DFT results

## Al5CoCr (P4/mmm)
r²SCAN results
average Bader charge of Cr: 0.12 e
average Bader charge of Co: -3.99 e
average Bader charge of Al: 0.77 e

## α-gallium germanium telluride
r2SCAN+rVV10 results
ΔE(VB1–VB2): 0.67 eV

## Cl12ReSe2 (Fdd2)
HSE results
calculated minimum vertical gap between the valence and conduction bands: 2.62 eV

## La2Sb (P4/nmm)
r2SCAN+rVV10 results
ΔH_f: -1.1 eV per atom
experiment: La2Sb (I4/mmm): formation enthalpy = -293.8 kJ/mol, or -1.015 eV/atom (300 K, direct-reaction isoperibol calorimetry)

## IrMn2Pt9 (P4/mmm)
r²SCAN results
incompressibility: 244 GPa

## Co3InSn5 (P6/mmm)
r²SCAN results
ΔH_f: 0.1 eV per atom

## MgPtTi (P-3m1)
r²SCAN results
shortest Ti–Pt bond length: 2.61 Å
d_NN(Mg–Mg): 2.83 Å

## Na3PaSr2Te6 (C2/m)
r2SCAN+rVV10 results
shortest Pa–Te bond length: 3.01 Å
shortest Na–Te bond length: 3.18 Å
shortest Sr–Te bond length: 3.28 Å